First-principles data

When orthorhombic CaZn2 [Imma] is calculated with OFR2 (remark: doubtful: it includes the strain energy of another functional's geometry), the ΔEf is -0.30 eV atom⁻¹. Experimentally, it has a formation enthalpy of -22.5 kcal/mol, or -0.325 eV/atom (298 K).
When In2O3 [Pbcn] (+4.5% biaxial strain in the (001) plane, other dimensions held) is calculated with PBE0, the computed minimum vertical band gap is 2.596 eV. In experiments on unstrained In2O3 (Ia-3), the optical gap is 3.7 eV (roughly, the onset of strong absorption, above a weak onset, at an unstated temperature).
We ran PBEsol on orthorhombic SrYAuSeTe2 [Cmcm] and found that its ΔEf is -1.29 eV atom⁻¹.
When orthorhombic Cu4Si [Cmmm] is calculated with r²SCAN, the D_calc is 7.306 g/cm^3, the mean NN distance is 2.346 Å, the lattice parameter a is 3.893 Å, the b is 8.403 Å, the c is 3.922 Å and the mean bond length between the Cu site and its 2 nearest neighbours is 2.347 Å. When Cu4Si (phase not stated) is measured, the density is 7.53 g/cm³.
When BaCaAuAs [F-43m] is calculated with PBEsol, the B0 is 48 GPa.
When cubic Pt4ZnGa3Ge4 [P-43m] is calculated with r²SCAN+SOC, the computed bandgap energy is 0.00 eV.
We ran HSE06 on CdZn4Se4Te [Imm2] (at 1 GPa) and found that its computed bandgap energy is 1.62 eV.
We ran r²SCAN on cubic Cs2KAgF6 [Fm-3m] and found that its volume is 19.5 A^3/atom. Experimentally, Cs2KAgF6 (Fm-3m) has a volume of 19.31 Å³/atom (diffraction).
We ran HSE06 on tetragonal Sr2MgAl [P4mm] (remark: without LO-TO splitting) and found that its highest optical phonon frequency at Γ is 208 cm⁻¹.
We ran PET-OMAD-S (machine-learned potential) on orthorhombic Ga3AlPBi3 [Pmm2] and found that its B0 is 47 GPa.
We ran r²SCAN on monoclinic ordered Cd0.25Hg0.25Zn0.5S [Cm] and found that its shortest S–neighbor distance in the first coordination shell is 2.320 Å and its longest S bond length in the first coordination shell is 2.552 Å.
When orthorhombic ordered HgS0.75Te0.25 [Pmn21] is calculated with HSE06, the volume is 28.1 A^3/atom.
When rhombohedral Sc3C2 [R-3c] is calculated with r²SCAN, the near-Fermi-level density of states (DOS, window half-width ≈ 0.2 eV) is 0.650 states/eV per atom and the relative total energy (P-3m1 phase taken as zero) is 45.30 meV atom⁻¹.
We ran HSE12s on 1T-titanium diselenide [P-3m1] (uniaxially strained by +2.4% along [1-100]) and found that its near-Fermi-level density of states (DOS, window half-width ≈ 0.2 eV) is 0.060 states/eV per atom.
We ran HSE06 on tetragonal TiAg5 [P4/mmm] (remark: doubtful: a missing or small moment may come from starting with too little spin, or none; without LO-TO splitting) and found that its highest optical phonon frequency at Γ is 208 cm⁻¹.
We ran WC on tetragonal Sc2HfLi [P4/mmm] and found that its near-Fermi-level density of states (DOS, window half-width ≈ 0.2 eV) is 1.230 states/eV per atom and its average Fermi velocity is 2.060 10⁵ m/s.
When hexagonal-diamond germanium (+1.2% (11-20) biaxial strain) is calculated with PBEsol (remark: without LO-TO splitting), the highest optical phonon frequency at Γ is 284 cm⁻¹. Experimentally, unstrained Ge (4-layer polytype, P63/mmc) has a highest zone-centre phonon of 299 cm⁻¹ (powder, Raman).
When Al4NPAs2 [P-42m] (-2% biaxial strain in the (001) plane) is calculated with GFN1-xTB (tight binding), the lowest optical-branch frequency at the BZ center (negative for an imaginary mode) is 65.92 cm⁻¹.
When Zn3Al3SbAs2Se3 [Cm] is calculated with r²SCAN+D3(BJ)-ATM, the electron band mass is 0.15 m0.
When MgIr2Al3 [P4/mmm] is calculated with r²SCAN, the D_calc is 8.772 g/cm^3, the mean NN distance is 2.641 Å, the lattice parameter a is 2.906 Å, the c is 10.98 Å and the mean bond length between the Ir site and its 8 nearest neighbours is 2.591 Å.
When tetragonal ordered KNa0.5Li0.5S [P-4m2] is calculated with HSE06, the computed minimum vertical band gap is 4.007 eV.
When Zr2SSe2Te [Pm] (+2.4% uniaxial strain along [001], other dimensions held) is calculated with LDA, the near-Fermi-level density of states (DOS, window half-width ≈ 0.2 eV) is 0.160 states/eV per atom, the E_strained − E_unstrained is 4.706 meV atom⁻¹ and the uniaxial stress σ (positive in tension) is 2.539 GPa.
When trigonal Mo2TaW2N5 [P3m1] is calculated with r²SCAN, the near-Fermi-level density of states (DOS, window half-width ≈ 0.2 eV) is 0.442 states/eV per atom.
We ran MACE-MPA-0 (machine-learned potential) on monoclinic LuScNb2O8 [Cm] (remark: without LO-TO splitting) and found that its highest optical phonon frequency at Γ is 859 cm⁻¹.